MoSbBi [No. 139]
functional: LDA
volume: 24 Å³/atom

Ag$_{2}$GaBSe$_{2}$S$_{2}$ [No. 5]
functional: PBEsol
volume: 20 Å³/atom

carborundum [No. 156], -1.5% uniaxial strain parallel to [11$\bar{2}$0]
functional: HSE06
volume: 10 Å³/atom
experimental value: unstrained SiC (R3m): volume 10.35 Å³/atom (diffraction)

ZrPdP [P-62m]
functional: vdW-DF2
volume: 18 Å³/atom

ordered In$_{0.25}$Ga$_{0.25}$Al$_{0.5}$N [No. 82], under biaxial strain of -1.5% in the (001) plane
functional: MS0
volume: 12 Å³/atom

Ba$_{2}$CaLaSb$_{2}$ [No. 115]
functional: PBEsol
volume: 36 Å³/atom

Ta$_{2}$PtPd [No. 65]
functional: LAK
volume: 17 Å³/atom

Ta$_{4}$C$_{3}$Si [No. 25]
functional: optB88-vdW
volume: 13 Å³/atom